{"compound": "wurtzite CdS", "space_group": "P63mc", "method": "DFT-r2SCAN", "volume [Å^3/atom]": 25.5, "lab value": "volume = 25.12 Å³/atom (diffraction)"}
{"compound": "tetragonal perovskite potassium metaniobate", "system": "(001) in-plane biaxial strain of +2.25%, no out-of-plane cell relaxation", "method": "DFT-PBE", "average ε_∞": 6.078, "zero-frequency electronic refractive index (directional average)": 2.465, "birefringence (n_e − n_o)": -0.141, "lab value": "unstrained KNbO3 (Amm2): electronic permittivity = 4.5 (single crystal, at 1060 nm, square of refractive index at 1.06 um), refractive index = 2.33 (at 633 nm), size of the birefringence = 0.1478 (single crystal)"}
{"compound": "Ag2TeO3 (silver(I) tellurite)", "space_group": "C2/m", "system": "-3% [100] uniaxial strain", "method": "DFT-PBEsol", "maximum first-shell bond length around silver [angstrom]": 2.471, "mean transverse normal strain [%]": 1.144}
{"compound": "ZnS (zinc monosulfide)", "space_group": "P3m1", "system": "(0001)-plane biaxial strain: -1%", "method": "DFT-PBEsol", "electron band mass [m_0]": 0.17, "lab value": "unstrained ZnS (phase not stated): electron mass = 0.28 m_e (at Γ)"}
{"compound": "KLaNb2O6", "space_group": "P4/mmm", "method": "optB86b-vdW", "computed E_g [eV]": 0.00}
{"compound": "ordered In0.125Ga0.875Se", "space_group": "P3m1", "system": "+3.6% shear deformation between [1-100] and [0001]", "method": "PBE+D3", "computed E_g [eV]": 0.81}
{"compound": "MgSiO3 (magnesium metasilicate)", "space_group": "Pbcn", "system": "(001)-plane biaxial strain: +1.2%", "method": "DFT (LDA)", "computed minimum direct band gap [eV]": 4.658, "lab value": "unstrained MgSiO3 (enstatite, Pbca): band gap = 8.8 eV (300 K, normal-incidence specular reflectance)"}
{"compound": "ordered Ge0.25Si0.75", "space_group": "P3m1", "system": "-0.8% [0001] uniaxial strain", "method": "MACE-MPA-0 (machine-learned potential)", "frequency of the lowest Γ-point optical mode (negative values denote imaginary frequencies) [cm-1]": 115.2}
{"compound": "phenacite-type trigermanium tetranitride", "system": "(0001)-plane biaxial strain: +0.5%", "method": "DFT-PBEsol", "volume [Å^3/atom]": 12.5}
{"compound": "Sb2SeTe2", "system": "nanosheet, -1.5% in-plane biaxial strain", "method": "PET-OMat-S (machine-learned potential)", "frequency of the lowest Γ-point optical mode (negative values denote imaginary frequencies) [cm-1]": 46.79}
{"compound": "FeNbSe4", "space_group": "P-6m2", "system": "(0001)-plane biaxial strain: -1.2%", "method": "rev-vdW-DF2", "net magnetic moment μ [μB/atom]": 0.25}
{"compound": "HfTi2N3", "space_group": "P-3m1", "method": "DFT-r2SCAN", "crystallographic density D_x [g/cm^3]": 8.544, "mean nearest-neighbour distance [angstrom]": 2.160, "cell parameter a [angstrom]": 3.083, "lattice parameter c [angstrom]": 7.469, "mean Ti-site bond distance (CN = 6) [angstrom]": 2.156}
{"compound": "Cu2O", "space_group": "Pn-3m", "method": "r2SCANh", "computed minimum direct band gap [eV]": 1.684, "lab value": "band gap = 2.17 eV (cubic, 298 K)"}
{"compound": "TaNb2VC2", "space_group": "Cm", "method": "MACE-MPA-0 (machine-learned potential)", "formation energy per atom [eV/atom]": -0.52}
{"compound": "NiO (nickelous oxide)", "system": "nanosheet, using the SnO cell parameters", "method": "DFT-PBE", "electronic density of states near the Fermi level (within about 0.4 eV) [states/eV per atom]": 1.002, "spin polarisation in the vicinity of the Fermi level [%]": -25.38, "highest spin magnetic moment among all atomic sites [μ_B]": 0.529}
{"compound": "ordered Sn0.125Si0.875C", "space_group": "Cm", "method": "SevenNet-0 (machine-learned potential)", "volume [Å^3/atom]": 11.2}
{"compound": "MoSSe", "space_group": "P-6m2", "system": "-2.4% biaxial strain in the (0001) plane, other dimensions held", "method": "PBE+D3(BJ)", "computed E_g [eV]": 0.77, "lab value": "MoSSe (P3m1): optical gap = 1.68 eV (film, 1 layer, photoluminescence)"}
{"compound": "Pb2ZrTiO6 (lead zirconate titanate 50/50)", "space_group": "Pmm2", "system": "(010)-plane biaxial strain: +1.2%", "method": "DFT-HSE06", "computed E_g [eV]": 3.71}
{"compound": "ordered W0.5Mo0.5N", "space_group": "P63/mmc", "system": "(0001)-plane biaxial strain: -0.75%", "method": "DFT-PBE", "electronic density of states near the Fermi level (within about 0.2 eV) [states/eV per atom]": 0.355, "strain energy [meV atom⁻¹]": 2.500, "average in-plane stress (tensile positive) [GPa]": -5.589}
{"compound": "GaB3P4", "space_group": "P-43m", "method": "PBE+D3(BJ)", "frequency of the lowest Γ-point optical mode (negative values denote imaginary frequencies) [cm-1]": 173.4}
{"compound": "BaAl2HfO6", "space_group": "P4/mmm", "method": "DFT-r2SCAN", "remark": "doubtful: it includes the strain energy of another functional's geometry", "formation energy per atom [eV/atom]": -3.17}
{"compound": "CaH4HgO4", "system": "sheet", "method": "rVV10", "conduction band minimum below the vacuum level [eV]": 2.80}
{"compound": "Pt2Ni2GeSi3", "space_group": "Pm", "system": "(100)-plane biaxial strain: +1.6%", "method": "SCAN", "electronic density of states near the Fermi level (within about 0.2 eV) [states/eV per atom]": 0.353}
{"compound": "In3GaSe3S", "space_group": "P3m1", "system": "(0001)-plane biaxial strain: +2.25%", "method": "PBE+D3(BJ)", "strain energy [meV atom⁻¹]": 6.861, "average in-plane stress (tensile positive) [GPa]": 1.735}
{"compound": "Na2BiSbO4", "space_group": "P1", "method": "MACE-MPA-0+D3(BJ) (machine-learned potential)", "volume [Å^3/atom]": 15.2}
{"compound": "Sn2Pb3Si3", "space_group": "R3m", "method": "DFT-PBE", "electronic density of states near the Fermi level (within about 0.2 eV) [states/eV per atom]": 0.414}
{"compound": "ordered HgS0.5Se0.5", "space_group": "P-4m2", "method": "PET-MAD-S 1.6 (machine-learned potential)", "formation energy per atom [eV/atom]": -0.24}
{"compound": "IrWO5", "space_group": "Amm2", "system": "+1% [010] uniaxial strain", "method": "DFT-PBE", "electronic density of states near the Fermi level (within about 0.2 eV) [states/eV per atom]": 0.245}
{"compound": "Sn4Ge2Se3Te3", "space_group": "P2/m", "system": "P = 4 GPa", "method": "DFT-r2SCAN", "cell parameter a [angstrom]": 7.257, "cell length b [angstrom]": 4.194, "lattice parameter c [angstrom]": 10.32, "crystallographic density D_x [g/cm^3]": 6.555, "mean nearest-neighbour distance [angstrom]": 2.943}
{"compound": "wurtzite manganous oxide", "space_group": "P63mc", "system": "ferromagnetic configuration", "method": "DFT-PBE", "electronic density of states near the Fermi level (within about 0.4 eV) [states/eV per atom]": 0.188, "spin polarisation in the vicinity of the Fermi level [%]": 18.63, "highest spin magnetic moment among all atomic sites [μ_B]": 4.082, "lab value": "MnO (rock-salt, Fm-3m): ordered moment = 4.7 μB (for Mn)"}
{"compound": "VSSe", "system": "sheet, -0.5% biaxial strain in its plane", "method": "PW91", "highest spin magnetic moment among all atomic sites [μ_B]": 0.887}
{"compound": "InLiO", "space_group": "P4/mmm", "system": "P = 5 GPa", "method": "DFT-PBEsol", "relative change in volume ΔV/V_0 [%]": -5.828}